{"compound": "hafnium silicate (HfSiO₄)", "space_group": "Cmmm", "measured": "HfSiO4 (I41/amd): Young's modulus = 297 GPa (powder, nanoindentation)", "method": "SevenNet-l3i5 (machine-learned potential)", "shear modulus (Hill average) [GPa]": 127.9, "Young's modulus (Hill average) [GPa]": 326.3}
{"compound": "In₆P₅As", "space_group": "Cm", "method": "PET-OMAD-S (machine-learned potential)", "shear modulus (Hill average) [GPa]": 30.73, "Young's modulus (Hill average) [GPa]": 79.31, "Poisson's ratio (Hill average)": 0.290, "Vickers hardness (empirical estimate) [GPa]": 4.640, "longitudinal speed of sound in a polycrystal [km/s]": 4.600, "transverse speed of sound in a polycrystal [km/s]": 2.500}